Simulation summary

* TaMoSe4 (P-6m2): PBE+D3(BJ) out-of-plane (c-axis) ρλ product 248.2 10⁻¹⁶ Ω m²
* strontium zirconium selenide (#194), at 2 GPa: TPSS (remark: doubtful) N(E) within ~0.2 eV of E$_{F}$ 0.222 states/eV per atom
* hcp copper: PBE ρ$_{calc}$ 8.808 g/cm³, ⟨d$_{NN}$⟩ 2.568 angstrom, a-axis lattice constant 2.569 angstrom, c lattice constant 4.193 angstrom, average of the 12 shortest interatomic distances from the Cu site 2.568 angstrom; vs measured: Cu (phase not stated): density = 8.96 g/cm³ (cubic)
* zinc metastannate (#12): PBE (remark: doubtful: it includes the strain energy of another functional's geometry) formation energy from the elements -1.31 eV per atom
* Rb2SeCl3I3 (R3m), at 4 GPa: PBEsol a-axis lattice constant 7.251 angstrom, c lattice constant 17.14 angstrom, ρ$_{calc}$ 4.704 g/cm³, ⟨d$_{NN}$⟩ 2.762 angstrom, smallest first-neighbour distance of chlorine 2.458 angstrom, longest Cl bond length in the first coordination shell 2.458 angstrom
* ordered Sc$_{0.5}$In$_{0.5}$N (#166): PBEsol0 computed direct band gap 4.101 eV
* Zr3Ti3C4 (P3m1): PBEsol formation energy from the elements -0.72 eV per atom
* manganese chloride (#12), -2.4% biaxial strain in the (001) plane: rVV10 magnetization M 0.00 μB/atom
* TiW$_{3}$ (#40): PBE N(E) within ~0.2 eV of E$_{F}$ 0.905 states/eV per atom
* GaAl$_{2}$P$_{3}$ (#156): GW (G₀W₀@PBE) computed direct band gap 2.768 eV
* pyrochlore Y$_{2}$Mn$_{2}$O$_{7}$, -1% biaxial strain in the (110) plane: PBEsol (remark: doubtful) directionally averaged hole effective mass (harmonic mean) 1.911 m₀
* Sc5GaN6 (P4/mmm), -2% biaxial strain in the (001) plane: PBEsol total energy per atom referenced to zero strain 13.14 meV atom⁻¹, direction-averaged in-plane stress σ$_{ip}$ (positive for tension) -9.916 GPa
* Pb$_{2}$HfSnS$_{6}$ (#25): PET-OMat-S (machine-learned potential) (remark: without LO-TO splitting) highest phonon wavenumber at q = 0 (without LO–TO splitting) 390 cm⁻¹
* BaLaTi$_{2}$O$_{6}$ (#225): SevenNet-0 (machine-learned potential) G$_{Hill}$ 74.26 GPa, VRH Young's modulus 192.8 GPa, C$_{11}$ 256.8 GPa, C$_{12}$ 110.1 GPa, C$_{44}$ 74.87 GPa, ν$_{VRH}$ 0.298
* CuIn (#166): PBEsol ρ$_{calc}$ 8.521 g/cm³, ⟨d$_{NN}$⟩ 2.754 angstrom, a-axis lattice constant 3.094 angstrom, c lattice constant 12.58 angstrom, d$_{min}$(Cu–any atom) 2.754 angstrom
* LiInO2 (I41/amd), +2.4% biaxial strain in the (001) plane: PBEsol lowest Γ-point phonon frequency excluding acoustic modes (imaginary reported as negative) 137.3 cm⁻¹, mean clamped-ion dielectric constant 4.529, zero-frequency electronic refractive index (directional average) 2.128
* TaWCN (#25), -1% biaxial strain in the (001) plane: PBEsol mean atomic volume 10.4 Å3/atom
* CaAl$_{2}$Ge$_{2}$ (#164): PBEsol ρ$_{calc}$ 3.732 g/cm³, ⟨d$_{NN}$⟩ 2.636 angstrom, a-axis lattice constant 4.176 angstrom, c lattice constant 7.050 angstrom, average of the 6 shortest interatomic distances from the Ca site 3.014 angstrom; vs measured: a = 4.175, c = 7.173 Å (powder, X-ray diffraction)
* CdZnW$_{2}$O$_{8}$ (#3): PET-MAD-S 1.6 (machine-learned potential) G$_{Hill}$ 36.62 GPa, VRH Young's modulus 100.7 GPa, ν$_{VRH}$ 0.374, longitudinal wave velocity of the polycrystalline aggregate 4.797 km s⁻¹, transverse acoustic velocity v$_{T}$ in polycrystalline form 2.149 km s⁻¹, Debye temperature from elastic constants 317.4 K
* L12 MgAg3 (Pm-3m): TPSS (remark: doubtful) N(E) within ~0.2 eV of E$_{F}$ 0.281 states/eV per atom, ⟨v$_{F}$⟩ 12.79 10⁵ m/s
* tantalum arsenide (#194): r2SCAN+rVV10 N(E) within ~0.2 eV of E$_{F}$ 0.304 states/eV per atom
* AuAgCu$_{2}$ (#123): EAM (force field) C$_{44}$ 61.68 GPa, ν$_{VRH}$ 0.396, longitudinal wave velocity of the polycrystalline aggregate 3.646 km s⁻¹, transverse acoustic velocity v$_{T}$ in polycrystalline form 1.514 km s⁻¹, Debye temperature from elastic constants 208.7 K
* vacancy-ordered double perovskite Rb2SnBr6 (Fm-3m), at 4 GPa: PBEsol (remark: doubtful) ε(0) 7.1
* TiAl$_{2}$ (#65): LDA N(E) within ~0.2 eV of E$_{F}$ 0.434 states/eV per atom